Q: What does HSE06 give for 2H-MoTe$_{2}$ (space group P6$_{3}$/mmc, No. 194)?
A: The electronic permittivity is 14.9, the refractive index is 3.86, the birefringence is 1.382, the reflectance below the gap is 0.346 and the electronic polarisability is 15.1 Å³ per formula unit.
Measurements on it find an electronic permittivity of 8.4 (2H, along c, from reflectance at 1.6 um, at liquid-nitrogen temperature), a refractive index of 4.84 (2H, at 1550 nm, in the basal plane, spectroscopic ellipsometry) and a size of the birefringence of 1.54 (roughly, negative, for light of 1,550 nm, by spectroscopic ellipsometry, on exfoliated multilayer flakes).

Task: estimate the r²SCAN result for Nb2RuPdSn2 (space group I-42d).
Answer: powder d 188 pm/V, largest d with pump and harmonic polarised alike 257 pm/V and Miller ratio 0.015 pm/V

Q: What does r²SCAN give for Ca2NbN3 (space group Cmc21) (at 600 K)?
A: The median free path (heat carriers) is 28 nm, the median speed (heat carriers) is 3.9 km/s and the median lifetime (heat carriers) is 6.0 ps.

Q: What does r2SCAN+U give for layered lithium cobaltate (temp. 600 K)?
A: The lattice thermal conductivity is 12 W/(m K), the isotopically pure lattice thermal conductivity is 12 W/(m K), the lattice thermal conductivity in 100 nm grains is 10 W/(m K), the lattice thermal diffusivity is 2.6 mm²/s, the isochoric heat capacity is 4.72 MJ/(m³ K) and the heat capacity weighted anharmonic linewidth percent of frequency is 4.1.

Q: What does r2SCAN+rVV10 give for Na3ScBr6 (space group P-31c)?
A: The mean phonon frequency (Na) is 147 cm-1, the mean phonon frequency (Sc) is 213 cm-1 and the mean phonon frequency (Br) is 95 cm-1.

Task: estimate the r²SCAN result for CuGeSiP3 (space group Cm) (at 600 K).
Answer: lattice thermal conductivity within one 100 nm grain (a) 4.8 W/(m K), lattice thermal conductivity within one 100 nm grain (b) 7.8 W/(m K) and lattice thermal conductivity within one 100 nm grain (c) 4.5 W/(m K)

Task: estimate the r²SCAN result for trechmannite (AgAsS$_{2}$).
Answer: static dielectric constant 11.5

Q: What does r²SCAN give for Ca2 Ga2 O5 (space group Ima2, No. 46) (temperature: 300 K)?
A: The median free path (heat carriers) is 33 nm, the median speed (heat carriers) is 3.7 km/s and the median lifetime (heat carriers) is 6.8 ps.

Task: estimate the r2SCAN+rVV10 result for Mo1 Se8 W3 (space group P$\bar{6}$m2, No. 187).
Answer: mean linear thermal expansion at 300 K 7.7 ppm/K, mean linear thermal expansion from 300 to 1000 K 8.0 ppm/K, fully quasi harmonic thermal expansion at 300 K 8.1 ppm/K, mean Gruneisen parameter at 300 K 0.48, thermal pressure at 300 K 0.88 MPa/K and zero point swelling 0.27 % of volume

Q: What does r²SCAN give for La7 Ni3 (space group P6$_{3}$mc, No. 186)?
A: The highest phonon energy is 17 meV.

Q: What does r²SCAN give for orthorhombic perovskite KCdF$_{3}$?
A: The strongest Raman line is 178 cm-1, the strongest Raman line percent of area is 23, the strongest Raman line efficiency is 3.8 ×10⁻⁹ per cm per sr, the total Raman efficiency is 17 ×10⁻⁹ per cm per sr and the mean electronic permittivity is 2.24.

Q: What does r2SCAN+U give for F6 Ga1 In1 Ni1 (space group P312, No. 149) (temperature: 300 K)?
A: The median free path (heat carriers) is 2.6 nm, the median speed (heat carriers) is 1.8 km/s and the median lifetime (heat carriers) is 1.4 ps.

Task: estimate the HSE06 + SOC result for As1 P1 Si1 Zn1 (space group Cc, No. 9).
Answer: undoped carriers of each sign (900 K) 8.1e+14 per cm³

Task: estimate the r²SCAN result for O1 S2 Tb2 (space group P2$_{1}$/c, No. 14) (temperature: 300 K).
Answer: median free path (heat carriers) 44 nm, median speed (heat carriers) 2.3 km/s and median lifetime (heat carriers) 17 ps

Q: What does r2SCAN+rVV10 give for Br4 Os1 Y4 (space group C2/c, No. 15)?
A: The vibrational free energy (50 K) is 23 meV/atom, the vibrational free energy (100 K) is 17 meV/atom, the vibrational free energy (200 K) is -7 meV/atom, the vibrational free energy (298 K) is -42 meV/atom, the vibrational free energy (600 K) is -196 meV/atom and the vibrational free energy (1000 K) is -459 meV/atom.

Task: estimate the r2SCAN + SOC result for hole-type charge carriers in β-GeS$_{2}$ (space group P2$_{1}$/c, No. 14).
Answer: Seebeck coefficient at 900 K (doping 1e+18 per cm³) 759 μV/K, Seebeck coefficient at 900 K (doping 1e+19 per cm³) 560 μV/K, Seebeck coefficient at 900 K (doping 1e+20 per cm³) 362 μV/K and Seebeck coefficient at 900 K (doping 1e+21 per cm³) 164 μV/K